- monoclinic WGeSi (C2/m, monoclinic): PET-OMAD-S (machine-learned potential) modulus of rigidity (Hill average) 151.9 GPa, E_Hill 363.5 GPa, Voigt-Reuss-Hill Poisson ratio ν_VRH 0.196, longitudinal wave velocity of the polycrystalline aggregate 6.010 km/s, shear sound speed (polycrystalline) 3.694 km/s, Debye temperature from elastic constants 501.8 K
- HfNb3Mo2C3 (P3m1): PET-OMat-S (machine-learned potential) modulus of rigidity (Hill average) 89.01 GPa, E_Hill 233.9 GPa, C11 380.7 GPa, C12 112.7 GPa, C13 132.7 GPa, C33 369.7 GPa
- ScAlO3 (Imma): rigid-ion Morse (force field) modulus of rigidity (Hill average) 93.86 GPa, E_Hill 245.6 GPa, ΔE relative to I4/mcm -129.0 meV/atom, Voigt-Reuss-Hill Poisson ratio ν_VRH 0.308, longitudinal wave velocity of the polycrystalline aggregate 9.133 km/s, shear sound speed (polycrystalline) 4.809 km/s [measured: ScAlO3 (perovskite, Pnma): shear modulus = 140 GPa (isotropic aggregate), longitudinal speed of sound = 10.08 km/s (isotropic aggregate value), transverse speed of sound = 5.72 km/s (isotropic aggregate)]
- GdAu2 (P6/mmm), at 3 GPa: MACE-MPA-0 (machine-learned potential) modulus of rigidity (Hill average) 24.68 GPa, E_Hill 68.10 GPa, C11 173.6 GPa, C12 135.8 GPa, C13 68.62 GPa, C33 82.32 GPa
- Na3As-type sodium phosphide: PBEsol modulus of rigidity (Hill average) 15.33 GPa, E_Hill 38.42 GPa, C11 51.26 GPa, C12 20.95 GPa, C13 6.85 GPa
- α-germanium telluride (R3m, rhombohedral): LDA modulus of rigidity (Hill average) 37.09 GPa, E_Hill 88.68 GPa, C11 115.6 GPa, C12 19.48 GPa, C13 28.70 GPa [measured: shear modulus = 23.4 GPa (ultrasonic pulse-echo time of flight), Young's modulus = 50.9 GPa (resonant ultrasound spectroscopy at room temperature)]
- willemite-II Si3N4 (I-43d): BLYP modulus of rigidity (Hill average) 153.2 GPa, E_Hill 376.6 GPa, ΔE relative to P63/m 106.8 meV/atom [measured: Si3N4 (phase not stated): shear modulus = 123 GPa (ceramic, hot-pressed), Young's modulus = 310 GPa (bulk ball)]
- WZ indium phosphide: PBEsol modulus of rigidity (Hill average) 31.94 GPa, E_Hill 82.61 GPa, C11 112.9 GPa, C12 48.91 GPa, C13 36.57 GPa [measured: InP (F-43m): shear modulus = 33 GPa, Young's modulus = 86 GPa]